DFT results

Within AM05, pyrite-type GeN2 (Pa-3) is found to have a calculated band gap Eg of 2.53 eV. Within TPSSh, Ga2SiTe (I-42d) (-2% uniaxial strain along [001]) is found to have a calculated band gap Eg of 1.30 eV. ordered Ga0.5Al0.5BN2 (R3m) (+1% biaxial strain in the (0001) plane, other dimensions held) was studied in DFT (r2SCAN), where its calculated band gap Eg equals 3.32 eV. Ti2WHfSi4 (Pm) was studied in HISS+SOC, where its calculated band gap Eg equals 0.00 eV. In experiments on unstrained ZrS2 (P-3m1), the band gap is 1.7 eV. Within r²SCAN+D3(BJ), ZrS2 (P63mc) (+1% uniaxial strain along [11-20]) is found to have a calculated band gap Eg of 1.29 eV. Within DFT (r2SCAN), Hf2N2S (P-3m1) (+2.25% uniaxial strain along [0001], other dimensions held) is found to have a calculated band gap Eg of 1.18 eV. Within HSE06+D3(BJ), ZrP2O6F2 (P-3m1) (+3% biaxial strain in the (0001) plane) is found to have a calculated band gap Eg of 5.67 eV. When AuCu3 (Fm-3m) is measured, the band gap is 0 eV (a metal, no gap). Within MS-B86bl, AuCu3 (R-3m) is found to have a calculated band gap Eg of 0.00 eV. NiPtRuW (Pmmm) was studied in DFT (r2SCAN), where its calculated band gap Eg equals 0.00 eV. Sr2Hf3O8 (C2/m) was studied in DFT (PBEsol), where its calculated band gap Eg equals 4.21 eV. Experimentally, unstrained SnZnSb2 (I-42d) has a band gap of 0.4 eV. Within mBJ, SnZnSb2 (I-42d) (+2.4% biaxial strain in the (001) plane) is found to have a calculated band gap Eg of 0.17 eV. Within HSE12s, InCuNi2 (P4/mmm) is found to have a calculated band gap Eg of 0.00 eV.